{"formula": "Li2CdI4", "sg": "#121", "xc": "DFT (PBEsol)", "remark": "without LO-TO splitting", "highest phonon wavenumber at q = 0 (without LO–TO splitting) [cm^-1]": 301}
{"formula": "CsIBr6", "sg": "#166", "case": "fixed CsICl6 cell", "xc": "r2SCAN meta-GGA", "remark": "without LO-TO splitting", "highest phonon wavenumber at q = 0 (without LO–TO splitting) [cm^-1]": 194}
{"formula": "GaGeO3", "sg": "P-31m", "case": "-3.6% uniaxial strain along [11-20]", "xc": "DFT (PBEsol)", "remark": "without LO-TO splitting", "highest phonon wavenumber at q = 0 (without LO–TO splitting) [cm^-1]": 783}
{"formula": "K2CuIrH6", "sg": "P-3m1", "case": "+1% biaxial strain in the (0001) plane, other dimensions held", "xc": "vdW-DF-cx", "remark": "without LO-TO splitting", "highest phonon wavenumber at q = 0 (without LO–TO splitting) [cm^-1]": 1931}
{"formula": "ZrSi", "sg": "Fm-3m", "xc": "DFT (PBEsol)", "remark": "without LO-TO splitting", "highest phonon wavenumber at q = 0 (without LO–TO splitting) [cm^-1]": 362}
{"formula": "rubidium bisulfide", "sg": "#63", "case": "at 3 GPa", "xc": "DFT (PBEsol)", "remark": "without LO-TO splitting", "highest phonon wavenumber at q = 0 (without LO–TO splitting) [cm^-1]": 2533}
{"formula": "LaIn2BiTe4", "sg": "#10", "case": "(001)-plane biaxial strain: +2.4%", "xc": "BEEF-vdW", "remark": "doubtful: differences from other cells or methods may come from unequal k-meshes, smearings or other settings; without LO-TO splitting", "highest phonon wavenumber at q = 0 (without LO–TO splitting) [cm^-1]": 120}
{"formula": "Pb3Hg2SSe4", "sg": "#160", "case": "fixed Cd3Hg2SSe4 cell", "xc": "DFT (PBEsol)", "remark": "without LO-TO splitting", "highest phonon wavenumber at q = 0 (without LO–TO splitting) [cm^-1]": 240}
{"formula": "SrInP", "sg": "#156", "xc": "DFT (PBEsol)", "remark": "without LO-TO splitting", "highest phonon wavenumber at q = 0 (without LO–TO splitting) [cm^-1]": 244}
{"formula": "elemental phosphorus", "sg": "#166", "case": "at 6 GPa", "xc": "DFT-LDA", "remark": "without LO-TO splitting", "highest phonon wavenumber at q = 0 (without LO–TO splitting) [cm^-1]": 541, "expt.": "P (orthorhombic A17 black phosphorus, Cmce) at ambient pressure: highest zone-centre phonon 467 cm⁻¹ (Raman)"}
{"formula": "strontium carbonate", "sg": "#160", "case": "-1% [1-100] uniaxial strain", "xc": "r2SCAN meta-GGA", "remark": "without LO-TO splitting", "highest phonon wavenumber at q = 0 (without LO–TO splitting) [cm^-1]": 1445, "expt.": "unstrained SrCO3 (Pnma): highest zone-centre phonon 1546 cm⁻¹ (298 K, Raman spectroscopy)"}
{"formula": "CsZnP", "sg": "#194", "xc": "DFT-LDA", "remark": "without LO-TO splitting", "highest phonon wavenumber at q = 0 (without LO–TO splitting) [cm^-1]": 331}